{"formula": "CdF6Te", "sg": "R-3, no. 148", "xc": "r²SCAN", "atomic volume [Å^3/atom]": 16.3}
{"formula": "P4Ru6Zr", "sg": "P-6m2, no. 187", "xc": "r²SCAN", "magnetization M [μ_B/atom]": 0.00}
{"formula": "NO2Si", "sg": "R-3, no. 148", "xc": "r²SCAN", "atomic volume [Å^3/atom]": 16.4}
{"formula": "ilmenite silver metaantimonate", "sg": "R-3, no. 148", "measured": "AgSbO3 (Fd-3m): band gap 2.3 eV (powder, spectroscopic ellipsometry)", "xc": "HSE06", "computed minimum direct band gap [eV]": 1.85}
{"formula": "C4CuNa3", "sg": "I-4m2, no. 119", "xc": "r²SCAN", "atomic volume [Å^3/atom]": 16.9}
{"formula": "Li2SiO3", "sg": "Cc", "xc": "r2SCAN0", "magnetization M [μ_B/atom]": 0.00}
{"formula": "Ge3Se2Te", "sg": "R3m, no. 160", "xc": "r2SCAN+D4", "magnetization M [μ_B/atom]": 0.00}
{"formula": "Cs2InTe4Tl", "sg": "I-42m, no. 121", "xc": "r2SCAN+rVV10", "K0 [GPa]": 19}
{"formula": "AlGa3N4", "sg": "Pm, no. 6", "xc": "r²SCAN", "mass density [g cm⁻³]": 5.45, "energy above the lowest-energy combination of other phases [meV/atom]": 4, "atomization energy per atom [eV per atom]": 4.80}
{"formula": "ClHgO2Tl", "sg": "C2/m, no. 12", "xc": "HSE06", "atomic volume [Å^3/atom]": 19.6}
{"formula": "Po3ThTl2", "sg": "C2/m, no. 12", "xc": "r2SCAN+rVV10", "G-modulus [GPa]": 14.9, "elastic modulus [GPa]": 38.3}
{"formula": "BaMgNa2O8P2", "sg": "P-3, no. 147", "xc": "r²SCAN", "formation energy from the elements [eV per atom]": -2.81}
{"formula": "cesium strontium trifluoride", "sg": "Pnma, no. 62", "xc": "r²SCAN", "mass density [g cm⁻³]": 4.30, "energy above the lowest-energy combination of other phases [meV/atom]": 15, "atomization energy per atom [eV per atom]": 4.69}
{"formula": "CaO7Rb", "sg": "Pm, no. 6", "xc": "r²SCAN", "computed minimum direct band gap [eV]": 0.83}
{"formula": "V3Re4B3", "sg": "P63mc", "xc": "r²SCAN", "atomic volume [Å^3/atom]": 11.4}
{"formula": "vanadium antimonate", "sg": "I4_1md, no. 109", "xc": "PBE+U", "computed bandgap [eV]": 0.24}
{"formula": "silver thioaluminate", "sg": "Pmc2_1, no. 26", "measured": "AgAlS2 (I-42d): band gap 3.13 eV (single crystal, room-temperature gap)", "xc": "HSE06", "computed bandgap [eV]": 2.82}
{"formula": "cubic caesium calcium chloride", "xc": "r²SCAN", "G-modulus [GPa]": 16, "elastic modulus [GPa]": 40}
{"formula": "BiGaO3", "sg": "R-3", "xc": "r²SCAN", "atomic volume [Å^3/atom]": 15.5}
{"formula": "Cr2OCl2", "sg": "C2/c", "xc": "r2SCAN+U fit to orders", "spin-wave bandwidth (total-energy mapping method) [meV]": 51, "Curie–Weiss temperature ΘCW from exchange parameters fitted to magnetic orderings [K]": -291, "magnon speed from a fit to the energies of magnetic configurations [km/s]": 11.0, "mean-field Néel temperature T_N from energy mapping [K]": 412}
{"formula": "BaGaRuO5", "sg": "C2/c", "xc": "r²SCAN", "formation energy from the elements [eV per atom]": -1.96}
{"formula": "Ni3O6Sr", "sg": "C2/m, no. 12", "case": "double counting: following, kelvin: 600", "xc": "PBEsol+DMFT at 600 K", "magnetic-ion share of the DMFT DOS at the gap edge where that share is smaller (0 if gapless or if a wide band sets the gap) [%]": 1}
{"formula": "CrPuS3", "sg": "Pnma", "xc": "r²SCAN", "formation energy from the elements [eV per atom]": -1.60}
{"formula": "Pt2Be", "sg": "I4/mmm", "xc": "r²SCAN", "magnetization M [μ_B/atom]": 0.00}
{"formula": "B8I6S3Se12", "sg": "P2_1/m, no. 11", "xc": "r2SCAN, of the electrons alone, at long wavelengths", "index of refraction": 2.255, "refractive index anisotropy (Δn)": 0.802}
{"formula": "Ba2MnO6Tc", "sg": "P6_3mc, no. 186", "xc": "r²SCAN", "formation energy from the elements [eV per atom]": -2.50}
{"formula": "AuRbSe", "sg": "Cmcm, no. 63", "xc": "r2SCAN+rVV10", "mass density [g cm⁻³]": 6.40}
{"formula": "AsFeNiO5", "sg": "Pnma, no. 62", "xc": "a study of an altermagnet's splitting in HSE06 (with r2SCAN+U's k-mesh correction)", "remark": "from a coarse k-mesh", "mean AM spin splitting at the HSE06 level [eV]": 0.020}
{"formula": "Be7Hf3Ni2", "sg": "R-3m, no. 166", "xc": "r²SCAN", "K0 [GPa]": 136}
{"formula": "CuNi3O4", "sg": "C2/m", "xc": "r2SCAN+U", "atomic volume [Å^3/atom]": 9.3}
{"formula": "CsGaS2-mC16", "xc": "r²SCAN", "magnetization M [μ_B/atom]": 0.00}
{"formula": "Al2C2Zn", "sg": "R-3m, no. 166", "xc": "AFQMC on cohesion (against r2SCAN)", "cohesive energy correction ΔE_coh from AFQMC [eV per atom]": -0.07}